Simulation summary

Calculations on TaMoS2Te2 [P3m1] with r2SCAN+rVV10 yield a density of states within about 0.2 eV of the Fermi level of 0.557 states/eV per atom. With DFT (r2SCAN), we obtain for Hf1 O4 S4 W3 [No. 65] a computed band gap of 0.00 eV. Calculations on ordered NiGe0.25Si0.75 [No. 146] with DFT-PBEsol (remark: doubtful: it includes the strain energy of another functional's geometry) yield an energy of formation of -0.41 eV per atom. Calculations on Ni3 Sb2 Sn2 [No. 12] (sheared by +1.5% between the [010] and [100] axes) with DFT-PBEsol yield a mean distance to the nearest neighbour of 2.571 Å, a shortest distance from Ni to its first shell of neighbours of 2.523 Å and a longest distance from Ni to its first shell of neighbours of 2.772 Å. Calculations on Al2 As2 B1 P1 [No. 44] with WC yield a computed smallest direct gap of 0.591 eV. Calculations on B2 N3 Sc1 [No. 156] with DFT-PBEsol (remark: without LO-TO splitting) yield a top optical phonon of 1137 cm⁻¹. Calculations on ordered Ge0.125Si0.875 [No. 6] with GFN1-xTB (tight binding) (remark: without LO-TO splitting) yield a top optical phonon of 443 cm⁻¹. Calculations on C6 Pb1 Sn5 [No. 156] with PET-MAD-S 1.6 (machine-learned potential) yield a bulk modulus of 120 GPa. Calculations on Ag3 Au1 [No. 65] (+1.5% [001] uniaxial strain) with DFT-PBE yield a longest distance from Ag to its first shell of neighbours of 2.951 Å and a mean transverse strain of -0.486 %. Calculations on Fe [No. 225] with DFT (r2SCAN) (remark: doubtful) yield a bulk modulus of 319 GPa. In experiments on Fe (bcc, Im-3m), the bulk modulus is 168 GPa. With DFT-PBE, we obtain for KNaPbN2 [P-4m2] (+1.5% uniaxial strain along [110]) a lattice constant a of 4.130 Å, a lattice constant c of 6.418 Å, a density of 4.511 g/cm³, a mean distance to the nearest neighbour of 2.473 Å, a shortest distance from Pb to its first shell of neighbours of 2.362 Å and a longest distance from Pb to its first shell of neighbours of 2.362 Å. Calculations on ordered Ti0.5Zr0.5Se2 [No. 164] with rev-vdW-DF2 yield a volume of 23.1 Å³ per atom. Experimentally, Ti0.5Zr0.5Se2 (P2/m) has a volume of 23.13 Å³/atom (diffraction). With DFT (r2SCAN), we obtain for C3 Ge4 Si1 [No. 156] a density of states within about 0.2 eV of the Fermi level of 0.177 states/eV per atom. Calculations on ordered Ta0.5Nb0.5As0.25P0.75 [No. 5] (+2% [100] uniaxial strain) with DFT (r2SCAN) yield a longest distance from P to its first shell of neighbours of 2.609 Å and a mean transverse strain of -0.441 %. Calculations on Hf3 Nb1 O8 [No. 38] (-1% [010] uniaxial strain) with DFT-PBEsol yield a lattice constant a of 3.570 Å, a lattice constant b of 7.020 Å, a lattice constant c of 10.19 Å, a density of 9.834 g/cm³, a mean distance to the nearest neighbour of 2.046 Å and a shortest distance from Hf to its first shell of neighbours of 2.039 Å. Calculations on Be3 S2 Se2 Zn1 [No. 139] with DFT-PBE yield a density of 4.364 g/cm³, a mean distance to the nearest neighbour of 2.357 Å, a lattice constant a of 4.982 Å, a lattice constant c of 9.645 Å and a mean distance from the Be site to its 6 nearest neighbours of 2.448 Å. Calculations on orthorhombic TiNiSi [Pnma] (+1.5% uniaxial strain along [010]) with MACE-MPA-0 (machine-learned potential) yield an energy relative to the unstrained cell of 1.277 meV/atom and a uniaxial stress, positive in tension of 2.070 GPa. With DFT-PBEsol, we obtain for Au2 Na1 [No. 227] (-1.5% [110] uniaxial strain) a volume of 20.1 Å³ per atom. In experiments on unstrained Au2 Na1 (Fd-3m), the volume is 20.16 Å³/atom (diffraction). With hybrid DFT (HSE06), we obtain for a freestanding sheet of O2 S3 Se1 Ti1 Zr1 (both in-plane lattice constants changed by +1%) (remark: doubtful) an electron affinity of 4.19 eV. With DFT-PBE, we obtain for Ga1 In1 O3 [No. 8] (+2% [010] uniaxial strain) a computed band gap of 1.20 eV. As measured, unstrained Ga1 In1 O3 (β-Ga2O3 type, C2/m) has a band gap of 3.3 eV (approximate). Calculations on PbSrTi2O6 [Amm2] with DFT-PBEsol (remark: doubtful) yield a mean electron mass of 0.99 electron masses. With DFT-PBE, we obtain for trirutile Li2TiF6 (-1.5% [100] uniaxial strain) (remark: without LO-TO splitting) a top optical phonon of 675 cm⁻¹. Calculations on Co2 Ni1 Ru3 [No. 123] with DFT (LDA) (remark: doubtful: it includes the strain energy of another functional's geometry) yield an energy of formation of 0.37 eV per atom. With PBE+D3(BJ), we obtain for Ti3Se4Te2 [P-3m1] a volume of 22.0 Å³ per atom.